crystal	symmetry	case	method	atomic volume [Å^3/atom]	observed
VZr2Se5S	Cm	-	rVV10	24	-
HfGeSe$_4$	I4$_1$/a, tetragonal	uniaxial [100] strain of -1.2%	SevenNet-0 (machine-learned potential)	23	-
ordered Ge$_{0.7}$Si$_{0.3}$	R3m, rhombohedral	-	MACE-MPA-0 (machine-learned potential)	22	-
MgLi$_2$SiSSe$_3$	Cm, monoclinic	-	DFT (LDA)	21	-
Cu$_3$InSb	P-6m2, hexagonal	-	DFT-PBEsol	17	-
ordered NaIn$_{0.5}$Ga$_{0.5}$Se$_2$	I-4, tetragonal	pressure: 1.5 GPa	r²SCAN-L	27	-
V$_2$GeN	P6$_3$/mmc, hexagonal	-	r²SCAN+SOC	12	-
TiIn	P4/mmm	-	MACE-MPA-0 (machine-learned potential)	19	-
rhombohedral barium bismuthate	-	uniaxial [0001] strain of -0.8%	DFT-r2SCAN	17	unstrained BaBiO3 (R-3): volume 16.52 Å³/atom (diffraction)
La$_2$YFe$_3$Si$_6$	C2/m, monoclinic	-	DFT-HSE06	17	-
ordered Ba$_{0.375}$Sr$_{0.625}$Pb$_2$	Pm, monoclinic	-	PET-MAD-S 1.6 (machine-learned potential)	35	-
RbZnLuBr$_6$	P312, trigonal	-	r²SCAN+D3(BJ)+SOC	35	-
Ge3SnO8	P2/m	-	DFT-PBEsol	10	-
CuAgZnTiS$_4$	I-4, tetragonal	-	r²SCAN0	20	-
AgCl (silver chloride)	P6$_3$/mmc, hexagonal	-	vdW-DF3-opt1	20	AgCl (Fm-3m): volume 21.33 Å³/atom (diffraction)
Ba$_2$Au$_4$ZnGaIn$_2$	C222, orthorhombic	-	DFT-r2SCAN	25	-